Simulation summary

trigonal Ir₂Cd₃ [P3̄m1], same cell size and shape as Ir₂In₃ by HSE06 hybrid DFT (remark: without LO-TO splitting) -> highest-frequency Γ mode without LO–TO splitting 218 cm⁻¹
monoclinic Mo₂SSe₃ [C2/m] by DD-r2SCANH -> calculated Eg 1.25 eV
cubic RuPtZnAl [F4̄3m] by N12 -> wavenumber of the lowest-lying optical phonon at the Brillouin zone centre (negative if imaginary) 158.4 cm⁻¹
rhombohedral InAl₃PSb₃ [R3m], [112̄0] axis strained uniaxially by -3% by HSE06 hybrid DFT -> mean atomic volume 27.9 Å^3/atom
orthorhombic HfSn₃Zr₄P₂ [Fmmm] by MACE-MPA-0 (machine-learned potential) -> E_form 0.20 eV per atom
HfZrS3Se [Pm], +2% uniaxial strain along [001] by rVV10 -> mean atomic volume 24.0 Å^3/atom
cubic LaInF₆ [Fm3̄m] by HSE06 hybrid DFT -> mean atomic volume 21.4 Å^3/atom
tetragonal YScAs₂O₈ [I4̄m2] by DFT (PBEsol) -> E_form -2.37 eV per atom
Mg2HfZrAu4 [P4/mmm] by SCAN (remark: doubtful: it includes the strain energy of another functional's geometry) -> E_form -0.81 eV per atom
rhombohedral HgCd₆SeTe₆ [R3m] by HSE06 hybrid DFT -> calculated Eg 0.70 eV
monoclinic BaC₂ [C2/m], same cell size and shape as CaC₂ by DFT (PBEsol) (remark: doubtful: a control may not isolate what it is meant to, or may not be quite as described) -> calculated Eg 0.87 eV
monoclinic Li₃NbO₄ [C2/m] by RPA@r2SCAN -> E_form -2.53 eV per atom
orthorhombic Sr₅Se₄Te [Immm] by HSE06 hybrid DFT -> calculated Eg 2.79 eV
rhombohedral In₅As₄Sb [R3m] by r2SCAN meta-GGA (remark: without LO-TO splitting) -> highest-frequency Γ mode without LO–TO splitting 223 cm⁻¹
tetragonal BaCuGe₃ [I4mm] by DFT (PBEsol) (remark: without LO-TO splitting) -> highest-frequency Γ mode without LO–TO splitting 206 cm⁻¹
orthorhombic Zr₂Co₂Au [Immm] by HSE06 hybrid DFT (remark: doubtful: it relaxed to a cell whose proportions differ from the given one's by over 8%; without LO-TO splitting) -> highest-frequency Γ mode without LO–TO splitting 313 cm⁻¹
LaTi2PdRh [I4mm] by r2SCAN meta-GGA (remark: without LO-TO splitting) -> highest-frequency Γ mode without LO–TO splitting 264 cm⁻¹
LaSc2AlN4 [Pmmm] by SevenNet-0 (machine-learned potential) -> wavenumber of the lowest-lying optical phonon at the Brillouin zone centre (negative if imaginary) -260.8 cm⁻¹
orthorhombic YBO₂S [Cmc2₁] by DFT (PBEsol) -> E_form -2.59 eV per atom
monoclinic SrCa₅O₆ [C2/m] by DFT (PBEsol) -> bulk modulus B 111 GPa
orthorhombic In₂Al₂N₃As [Cmm2] by DFT (PBEsol) -> wavenumber of the lowest-lying optical phonon at the Brillouin zone centre (negative if imaginary) 85.33 cm⁻¹
monoclinic VNi [P2₁/m], [010] axis strained uniaxially by +0.8% by SevenNet-l3i5 (machine-learned potential) -> wavenumber of the lowest-lying optical phonon at the Brillouin zone centre (negative if imaginary) 102.0 cm⁻¹
trigonal BeZnS₂ [P3m1], uniaxial [11̄00] strain of -3%, laterally clamped by PBEsol0 -> calculated smallest valence-to-conduction band gap at the same k-point 4.974 eV
B19 TiAu [Pmma], biaxial ε∥ = +1.5%, (001) plane by DFT (PBEsol) -> mean atomic volume 16.5 Å^3/atom [measured: unstrained TiAu (Pm-3m): volume = 17.23 Å³/atom (diffraction)]
Co2Al3 [P-3m1] by AM05 -> electronic density of states near the Fermi level (within about 0.2 eV) 0.785 states/eV per atom
trigonal GeSi₂ [P3̄m1], biaxial ε∥ = +1.5%, (0001) plane by Tersoff (force field) -> energy relative to the unstrained structure 5.866 meV per atom, ⟨σ∥⟩ (tension positive) 2.945 GPa
Y4MgZn [P4/mmm] by SevenNet-0 (machine-learned potential) -> mean atomic volume 27.8 Å^3/atom
orthorhombic Rh₃Sn [Fmmm] by HSE06 hybrid DFT -> electronic density of states near the Fermi level (within about 0.4 eV) 0.773 states/eV per atom
CdSn3Se4 [P4/mmm] by BEEF-vdW -> calculated Eg 0.00 eV
orthorhombic W₄Si₃Ge₅ [Imm2] by r2SCAN meta-GGA -> electronic density of states near the Fermi level (within about 0.4 eV) 0.172 states/eV per atom
rhombohedral Sn₅SSe₂Te₂ [R3m] by DFT (PBEsol) -> mean atomic volume 27.5 Å^3/atom
rhombohedral MgCdSeTe [R3m] by r2SCAN meta-GGA -> wavenumber of the lowest-lying optical phonon at the Brillouin zone centre (negative if imaginary) 41.63 cm⁻¹, average lattice thermal conductivity at 300 K 7.480 W/(m·K), lattice thermal conductivity perpendicular to the c axis at 300 K 8.042 W/(m·K), average lattice thermal conductivity of the isotopically pure crystal at 300 K 7.718 W/(m·K)